HfZr3SnB2N2 in P63mc by PBEsol → K0 200 GPa
Ru2MnSn in I4/mmm by r2SCAN → maximum local moment m_max 3.63 μ_B, net magnetization 0.00 T, Fermi-level spin polarization magnitude 0.00 %, lowest energy among non-FM spin configurations, referenced to FM -35 meV per magnetic atom [measured: Ru2MnSn (Fm-3m): ordered moment 3.4 μB (for Mn, 15 K, neutron powder diffraction)]
YFe11Si in Imm2 by r2SCAN (remark: 29% if the elements aren't told apart) → relative area of the most exposed facet family in the Wulff construction 22 %
Mg3TeO6 in C2/c by HSE06 → calculated bandgap 4.62 eV
(10-10)-oriented Ti2GeN surface in P63/mmc by the study of adsorption in HSE06 (starting from r2SCAN's structures) → Ead of Cl using HSE06 -1.65 eV
RbScTeSe in R3m by r2SCAN+rVV10 → mean atomic volume 30.2 Å3/atom
Pd19Tl5 in P4/mmm, (116) surface by r2SCAN → H2O adsorption energy ΔE_ads in the molecular state from r2SCAN -0.42 eV
CoZnGa in P4/nmm by r2SCAN → maximum local moment m_max 0.92 μ_B, net magnetization 0.00 T, Fermi-level spin polarization magnitude 0.00 %, lowest energy among non-FM spin configurations, referenced to FM -4.8 meV per magnetic atom
Mg25Sn2As14 in P1 by HSE06 → calculated bandgap 1.20 eV
LaYSn6 in Fm-3m by r2SCAN → shear modulus μ 24 GPa, Young's modulus (Y) 64 GPa
Al2SnO4 in Ama2 by r2SCANh → formation enthalpy -2.69 eV per atom
Cd3ZnTe4 in P63mc by r2SCAN+rVV10 → K0 44 GPa